DFT results

When K substituting for Ca in Ba2CaTaO6 [C2/m] (1 in 4) is calculated with r2SCAN, the cell length a is 10.45 Å, the unit-cell parameter b is 6.018 Å, the lattice parameter c is 6.112 Å, the doped-site bond distance d_avg, averaged over the 6 nearest neighbours is 2.470 Å and the change in average atomic volume is 2.239 %.
When the (001) facet of Ti3W [No. 63] (slab thickness = 6.6 Å) is calculated with HSE12s, the density of electronic states g(E) within roughly 0.2 eV on either side of the Fermi level is 1.174 states/eV per atom.
We ran WC on CsTlO2 [No. 166] (remark: doubtful: it includes the strain energy of another functional's geometry) and found that its E_f is -1.00 eV/atom.
When NiAlO4 [No. 47] is calculated with r2SCAN, the E_f is -1.64 eV/atom.
When Ni(Ir)× (8-fold site) in Ir2RhNiAl4 [No. 99] (32 atoms per supercell) is calculated with PBEsol, the density of electronic states g(E) within roughly 0.4 eV on either side of the Fermi level is 0.352 states/eV per atom.
We ran r2SCAN on Ti2Pt2AlSb [No. 122] (remark: doubtful) and found that its hole effective mass m_h* harmonically averaged over directions is 0.994 m_e.
We ran PBEsol on La3Pd3Ge [Imm2] and found that its E_f is -0.81 eV/atom.
We ran PET-OMAD-S (machine-learned potential) on Hf2TiSnZn2N2 [No. 38] (remark: doubtful: the cell and its end members may not have kept one structure) and found that its ΔE_mix vs. Cmcm HfTiZnN and Cmcm HfSnZnN is 247.1 meV per atom.
When Pd6SiSb2 [P-62m] is calculated with PBEsol, the min. optical phonon freq. at Γ (imag. as negative) is 73.50 1/cm.
We ran SevenNet-0+D3(BJ) (machine-learned potential) on γ-Mg2GeO4 and found that its E_f is -2.47 eV/atom.
We ran r2SCAN+rVV10 on the (11-20) facet of ScAuSi [No. 187] (slab thickness = 4.2 Å) and found that its vacuum work function is 4.49 eV.
We ran PBEsol on the (110) facet of Nb3Ru4Al [No. 123] (slab thickness = 8.7 Å) and found that its surface formation energy is 2.36 J m-2.
We ran PBEsol on a neutral O vacancy (next to 2 Hf and 1 Sn) in SrSnHf2O6 [R3] (30-atom cell) and found that its calculated highest occupied to lowest unoccupied eigenvalue gap is 0.919 eV.
We ran HSE06 on the (010) facet of Zr2ZnAl [No. 38] (slab thickness = 10.1 Å) and found that its vacuum work function is 3.27 eV.
When Te(Se)× (site 1 of 2) in W2MoSe2Te4 [No. 156] (36-atom host supercell, chemical potentials taken from the elemental phases) is calculated with LDA (remark: doubtful: it includes the strain energy of another functional's geometry), the ΔE_f is 0.48 eV.
In experiments on undoped CrSi2 (P6222), the band gap is 0.35 eV. We ran HSE06 on Pd(Si) in C40 CrSi2 [No. 180] (1 out of 18) and found that its calculated largest gap near E_F is 0.582 eV and its calculated highest occupied to lowest unoccupied eigenvalue gap is 0.107 eV.